Calculated properties

Compound, Space group, System, Method, Remark, Result, lab value
WTaIrPt, Pmm2, -, GGA-PBE, -, density of states N(E) averaged over approximately EF ± 0.2 eV 0.689 states/eV per atom; ⟨vF⟩ 4.062 10⁵ m/s, -
CdZnPBr, R3m, on the lattice of MnZnPBr, rev-vdW-DF2, -, nearest-neighbor distance averaged over all atoms 2.581 Å; average nearest-neighbor distance at the 9-coordinate Cd site 2.959 Å, -
rock-salt HgTe, Fm-3m, started as P3121, optB88-vdW, doubtful: the cell's symmetry or starting geometry may have kept it from a lower structure, density of states N(E) averaged over approximately EF ± 0.4 eV 0.516 states/eV per atom, -
tetragonal GeS2, I-42d, -, PBE+D3(BJ), -, volume 22.9 Å³/atom, volume = 22.88 Å³/atom (diffraction)
PbTaO3, Pm-3m, -, optB88-vdW, -, volume 13.6 Å³/atom, -
HfTi3N4, P-6m2, -, MACE-MPA-0 (machine-learned potential), -, volume 10.0 Å³/atom, -
TaNb2CN2, C2, -, PET-OMat-S (machine-learned potential), without LO-TO splitting, ω_max(Γ) 621 cm⁻¹, -
Ba2ZrPbO6, P4/mmm, "+3% uniaxial strain along [001], other dimensions held", PW91, -, energy relative to the unstrained structure 9.616 meV atom⁻¹; axial stress under uniaxial loading (tensile positive) 6.056 GPa, -
LaYSc2O6, Fm-3m, -, rSCAN, -, computed Eg^dir 2.980 eV, -
Bi3GaSe3Te3, -, sheet, HSE, doubtful, electron affinity χ 4.83 eV, -
L12 PdCu3, -, +1% biaxial strain in the (001) plane, GGA-PBEsol, -, ρ 10.03 g cm⁻³; nearest-neighbor distance averaged over all atoms 2.581 Å; shortest Pd nearest-neighbour distance 2.581 Å; first-shell Pd bond distance (max.) 2.611 Å; out-of-plane strain normal to (001) -1.373 %, -
In2GaAl3N6, Cm, +0.8% uniaxial strain along [010], PBE0@PBE, -, computed Eg^dir 3.228 eV, -